Crystal; Symmetry; System; Theory; Remark; Result; measured
Cd₃Mg₂Se₅; Cmc2₁; temperature: 300; Boltzmann equation in r2SCAN+rVV10; -; "mean κ_lat at T = 300 K obtained by solving the phonon Boltzmann equation with r2SCAN force constants 3.16 W m-1 K-1; lattice thermal conductivity along the least conductive direction at 300 K (dispersion-corrected r2SCAN) 2.76 W m-1 K-1; r2SCAN+rVV10 anisotropy ratio (max/min) of the lattice thermal conductivity at 300 K 1.41; mean fractional phonon linewidth ⟨Γ/ω⟩ at T = 300 K from vdW-corrected r²SCAN 1.6 %; wave-like tunneling fraction of the lattice thermal conductivity at 300 K from the Boltzmann transport equation with r2SCAN 4.43 %"; -
NaSbI₄; P2/c; temperature: 300; Boltzmann equation in r2SCAN+rVV10; -; "mean κ_lat at T = 300 K obtained by solving the phonon Boltzmann equation with r2SCAN force constants 0.60 W m-1 K-1; minimum principal component of κph(300 K) from the BTE at the r²SCAN level 0.35 W m-1 K-1; κL,max/κL,min at 300 K (r2SCAN, BTE) 2.42; mean relative phonon linewidth at 300 K (BTE, r2SCAN) 4.71 %; wave-like tunneling fraction of the lattice thermal conductivity at 300 K from the Boltzmann transport equation with r2SCAN 16.64 %"; -
Y₂CaO₄; Pnma; temperature: 300; Boltzmann equation in r2SCAN; -; "mean κ_lat at T = 300 K obtained by solving the phonon Boltzmann equation with r2SCAN force constants 3.10 W m-1 K-1; minimum principal component of κph(300 K) from the BTE at the r²SCAN level 2.18 W m-1 K-1; κL,max/κL,min at 300 K (r2SCAN, BTE) 2.15; mean phonon Γ/ω (r2SCAN, 300 K) 3.7 %; wave-like tunneling fraction of the lattice thermal conductivity at 300 K from the Boltzmann transport equation with r2SCAN 19.25 %"; -
SnZnNa₂O₄; Pc; temperature: 300, grain: 20; Boltzmann equation in r2SCAN; -; "mean κ_lat at T = 300 K obtained by solving the phonon Boltzmann equation with r2SCAN force constants 6.72 W m-1 K-1; minimum principal component of κph(300 K) from the BTE at the r²SCAN level 5.71 W m-1 K-1; κL,max/κL,min at 300 K (r2SCAN, BTE) 1.31; mean relative phonon linewidth at 300 K (BTE, r2SCAN) 1.88 %; wave-like tunneling fraction of the lattice thermal conductivity at 300 K from the Boltzmann transport equation with r2SCAN 4.35 %; average lattice thermal conductivity at 300 K for a grain size of 20 nm (r2SCAN) 2.82 W m-1 K-1"; -
La₂O₂Se; P3̄m1; temperature: 300; Boltzmann equation in r2SCAN; -; "mean κ_lat at T = 300 K obtained by solving the phonon Boltzmann equation with r2SCAN force constants 9.93 W m-1 K-1; r2SCAN phonon thermal conductivity κph in the direction of poorest heat conduction at 300 K 8.55 W m-1 K-1; κL,max/κL,min at 300 K (r2SCAN, BTE) 1.24; mean relative phonon linewidth at 300 K (BTE, r2SCAN) 1.73 %; wave-like tunneling fraction of the lattice thermal conductivity at 300 K from the Boltzmann transport equation with r2SCAN 1.26 %"; -
Ge₂Te₃; R3̄m; temperature: 300; Boltzmann equation in r2SCAN+rVV10; "without scattering by electrons; metallic, and in good metals electrons carry most of the heat; the lattice part leaves out scattering by electrons, so may be too high"; "mean κ_lat at T = 300 K obtained by solving the phonon Boltzmann equation with r2SCAN force constants 1.88 W m-1 K-1; minimum principal component of κph(300 K) from the BTE at the r²SCAN level 0.67 W m-1 K-1; r2SCAN+rVV10 anisotropy ratio (max/min) of the lattice thermal conductivity at 300 K 3.71"; -
Ho5Pt2Te2; Cmcm; temperature: 300; Boltzmann equation in r2SCAN; "without scattering by electrons; metallic, and in good metals electrons carry most of the heat; the lattice part leaves out scattering by electrons, so may be too high"; "mean κ_lat at T = 300 K obtained by solving the phonon Boltzmann equation with r2SCAN force constants 1.07 W m-1 K-1; minimum principal component of κph(300 K) from the BTE at the r²SCAN level 0.80 W m-1 K-1; κL,max/κL,min at 300 K (r2SCAN, BTE) 1.76"; -
SrSi2; P4332; temperature: 300; Boltzmann equation in r2SCAN; without scattering by electrons; "mean κ_lat at T = 300 K obtained by solving the phonon Boltzmann equation with r2SCAN force constants 3.09 W m-1 K-1; minimum principal component of κph(300 K) from the BTE at the r²SCAN level 3.09 W m-1 K-1; κL,max/κL,min at 300 K (r2SCAN, BTE) 1.00"; thermal conductivity = 5.1 W/(m K) (polycrystal, 295 K, less the electrons' part, heat-pulse method)
La₂GeCl₂; R3̄m; temperature: 300; Boltzmann equation in r2SCAN+rVV10; -; "mean κ_lat at T = 300 K obtained by solving the phonon Boltzmann equation with r2SCAN force constants 4.77 W m-1 K-1; minimum principal component of κph(300 K) from the BTE at the r²SCAN level 0.88 W m-1 K-1; κL,max/κL,min at 300 K (r2SCAN, BTE) 7.66; mean relative phonon linewidth at 300 K (BTE, r2SCAN) 1.15 %; wave-like tunneling fraction of the lattice thermal conductivity at 300 K from the Boltzmann transport equation with r2SCAN 1.37 %"; -
InMg₂CuS₄; Pmn2₁; temperature: 300; Boltzmann equation in r2SCAN; -; "mean κ_lat at T = 300 K obtained by solving the phonon Boltzmann equation with r2SCAN force constants 6.29 W m-1 K-1; minimum principal component of κph(300 K) from the BTE at the r²SCAN level 5.40 W m-1 K-1; κL,max/κL,min at 300 K (r2SCAN, BTE) 1.28; mean phonon Γ/ω (r2SCAN, 300 K) 2.2 %; r2SCAN coherence fraction κC/(κP + κC) at 300 K 2.85 %"; -
La₂N₂S; C2/m; temperature: 300; Boltzmann equation in r2SCAN; -; "mean κ_lat at T = 300 K obtained by solving the phonon Boltzmann equation with r2SCAN force constants 6.21 W m-1 K-1; r2SCAN phonon thermal conductivity κph in the direction of poorest heat conduction at 300 K 4.50 W m-1 K-1; ratio of the largest to the smallest principal lattice thermal conductivity at 300 K calculated with r2SCAN 1.6; mean phonon Γ/ω (r2SCAN, 300 K) 1.8 %; wave-like tunneling fraction of the lattice thermal conductivity at 300 K from the Boltzmann transport equation with r2SCAN 1.87 %"; -
kesterite ZnCu₂GeS₄; I4̄; temperature: 300; Boltzmann equation in r2SCAN; -; "mean κ_lat at T = 300 K obtained by solving the phonon Boltzmann equation with r2SCAN force constants 8.25 W m-1 K-1; minimum principal component of κph(300 K) from the BTE at the r²SCAN level 8.23 W m-1 K-1; κL,max/κL,min at 300 K (r2SCAN, BTE) 1.00; mean relative phonon linewidth at 300 K (BTE, r2SCAN) 2.85 %; wave-like tunneling fraction of the lattice thermal conductivity at 300 K from the Boltzmann transport equation with r2SCAN 1.71 %"; -
Cd₅Se₄S; I4̄; temperature: 300; Boltzmann equation in r2SCAN+rVV10; -; "mean κ_lat at T = 300 K obtained by solving the phonon Boltzmann equation with r2SCAN force constants 5.88 W m-1 K-1; minimum principal component of κph(300 K) from the BTE at the r²SCAN level 5.32 W m-1 K-1; κL,max/κL,min at 300 K (r2SCAN, BTE) 1.16; mean fractional phonon linewidth ⟨Γ/ω⟩ at T = 300 K from vdW-corrected r²SCAN 2.4 %; wave-like tunneling fraction of the lattice thermal conductivity at 300 K from the Boltzmann transport equation with r2SCAN 2.24 %"; -
MgSiAsP; Cc; temperature: 300; Boltzmann equation in r2SCAN; -; "mean κ_lat at T = 300 K obtained by solving the phonon Boltzmann equation with r2SCAN force constants 18.91 W m-1 K-1; r2SCAN phonon thermal conductivity κph in the direction of poorest heat conduction at 300 K 17.36 W m-1 K-1; ratio of the largest to the smallest principal lattice thermal conductivity at 300 K calculated with r2SCAN 1.24; mean phonon Γ/ω (r2SCAN, 300 K) 0.7 %; wave-like tunneling fraction of the lattice thermal conductivity at 300 K from the Boltzmann transport equation with r2SCAN 0.40 %"; -
kesterite SnZnAg₂Te₄; -; -; Boltzmann equation in r2SCAN; -; "mean κ_lat at T = 300 K obtained by solving the phonon Boltzmann equation with r2SCAN force constants 1.72 W m-1 K-1; minimum principal component of κph(300 K) from the BTE at the r²SCAN level 1.70 W m-1 K-1; κL,max/κL,min at 300 K (r2SCAN, BTE) 1.02; mean relative phonon linewidth at 300 K (BTE, r2SCAN) 3.87 %; wave-like tunneling fraction of the lattice thermal conductivity at 300 K from the Boltzmann transport equation with r2SCAN 4.63 %"; -
Ca2SnO4; Pbam; temperature: 300, grain: 20; Boltzmann equation in r2SCAN; -; "mean κ_lat at T = 300 K obtained by solving the phonon Boltzmann equation with r2SCAN force constants 11.45 W m-1 K-1; minimum principal component of κph(300 K) from the BTE at the r²SCAN level 8.64 W m-1 K-1; κL,max/κL,min at 300 K (r2SCAN, BTE) 1.97; mean relative phonon linewidth at 300 K (BTE, r2SCAN) 1.42 %; wave-like tunneling fraction of the lattice thermal conductivity at 300 K from the Boltzmann transport equation with r2SCAN 3.25 %; average lattice thermal conductivity at 300 K for a grain size of 20 nm (r2SCAN) 4.85 W m-1 K-1"; -
ZnMg₄Se₅; P2₁; temperature: 300; Boltzmann equation in r2SCAN+rVV10; -; "mean κ_lat at T = 300 K obtained by solving the phonon Boltzmann equation with r2SCAN force constants 11.51 W m-1 K-1; minimum principal component of κph(300 K) from the BTE at the r²SCAN level 10.83 W m-1 K-1; κL,max/κL,min at 300 K (r2SCAN, BTE) 1.14; mean relative phonon linewidth at 300 K (BTE, r2SCAN) 0.83 %; wave-like tunneling fraction of the lattice thermal conductivity at 300 K from the Boltzmann transport equation with r2SCAN 1.71 %"; -
LaVN3; P21/c; temperature: 300; Boltzmann equation in r2SCAN; -; "mean κ_lat at T = 300 K obtained by solving the phonon Boltzmann equation with r2SCAN force constants 4.31 W m-1 K-1; minimum principal component of κph(300 K) from the BTE at the r²SCAN level 3.62 W m-1 K-1; κL,max/κL,min at 300 K (r2SCAN, BTE) 1.42; mean relative phonon linewidth at 300 K (BTE, r2SCAN) 2.01 %; wave-like tunneling fraction of the lattice thermal conductivity at 300 K from the Boltzmann transport equation with r2SCAN 5.18 %"; -
Mg₃SrSiN₄; Cm; temperature: 300, grain: 20; Boltzmann equation in r2SCAN; -; "mean κ_lat at T = 300 K obtained by solving the phonon Boltzmann equation with r2SCAN force constants 9.60 W m-1 K-1; minimum principal component of κph(300 K) from the BTE at the r²SCAN level 6.65 W m-1 K-1; κL,max/κL,min at 300 K (r2SCAN, BTE) 2.05; mean relative phonon linewidth at 300 K (BTE, r2SCAN) 1.24 %; wave-like tunneling fraction of the lattice thermal conductivity at 300 K from the Boltzmann transport equation with r2SCAN 2.62 %; average lattice thermal conductivity at 300 K for a grain size of 20 nm (r2SCAN) 4.05 W m-1 K-1"; -
half-Heusler SnNiTi; F4̄3m; temperature: 300, grain: 1; Boltzmann equation in r2SCAN; -; "mean κ_lat at T = 300 K obtained by solving the phonon Boltzmann equation with r2SCAN force constants 17.69 W m-1 K-1; minimum principal component of κph(300 K) from the BTE at the r²SCAN level 17.69 W m-1 K-1; κL,max/κL,min at 300 K (r2SCAN, BTE) 1.00; mean relative phonon linewidth at 300 K (BTE, r2SCAN) 0.57 %; wave-like tunneling fraction of the lattice thermal conductivity at 300 K from the Boltzmann transport equation with r2SCAN 0.48 %; orientationally averaged lattice thermal conductivity κ_lat for 1 nm grains at 300 K from the Boltzmann transport equation with r2SCAN 0.660 W m-1 K-1"; thermal conductivity = 9 W/(m K) (half-Heusler, 298 K, approximate value, without excess Ni)
CuSbS₃; P2₁/c; temperature: 300; Boltzmann equation in r2SCAN+rVV10; -; "mean κ_lat at T = 300 K obtained by solving the phonon Boltzmann equation with r2SCAN force constants 1.00 W m-1 K-1; lattice thermal conductivity along the least conductive direction at 300 K (dispersion-corrected r2SCAN) 0.89 W m-1 K-1; κL,max/κL,min at 300 K (r2SCAN, BTE) 1.27; mean fractional phonon linewidth ⟨Γ/ω⟩ at T = 300 K from vdW-corrected r²SCAN 4.8 %; wave-like tunneling fraction of the lattice thermal conductivity at 300 K from the Boltzmann transport equation with r2SCAN 15.79 %"; -
chalcopyrite GaCuS₂; I4̄2d; temperature: 300; Boltzmann equation in r2SCAN+rVV10; -; "mean κ_lat at T = 300 K obtained by solving the phonon Boltzmann equation with r2SCAN force constants 12.48 W m-1 K-1; minimum principal component of κph(300 K) from the BTE at the r²SCAN level 11.97 W m-1 K-1; κL,max/κL,min at 300 K (r2SCAN, BTE) 1.13; mean relative phonon linewidth at 300 K (BTE, r2SCAN) 2.24 %; wave-like tunneling fraction of the lattice thermal conductivity at 300 K from the Boltzmann transport equation with r2SCAN 1.34 %"; thermal conductivity = 9.3 W/(m K) (295 K)
GaAlN2; Pna21; temperature: 300; Boltzmann equation in r2SCAN; -; "mean κ_lat at T = 300 K obtained by solving the phonon Boltzmann equation with r2SCAN force constants 109.08 W m-1 K-1; minimum principal component of κph(300 K) from the BTE at the r²SCAN level 107.87 W m-1 K-1; κL,max/κL,min at 300 K (r2SCAN, BTE) 1.03; mean relative phonon linewidth at 300 K (BTE, r2SCAN) 0.32 %; wave-like tunneling fraction of the lattice thermal conductivity at 300 K from the Boltzmann transport equation with r2SCAN 0.14 %"; -
CaGeN; P-3m1; temperature: 300, grain: 20; Boltzmann equation in r2SCAN; "without scattering by electrons; metallic, and in good metals electrons carry most of the heat; the lattice part leaves out scattering by electrons, so may be too high"; "mean κ_lat at T = 300 K obtained by solving the phonon Boltzmann equation with r2SCAN force constants 15.65 W m-1 K-1; minimum principal component of κph(300 K) from the BTE at the r²SCAN level 13.53 W m-1 K-1; κL,max/κL,min at 300 K (r2SCAN, BTE) 1.47; average lattice thermal conductivity at 300 K for a grain size of 20 nm (r2SCAN) 5.23 W m-1 K-1"; -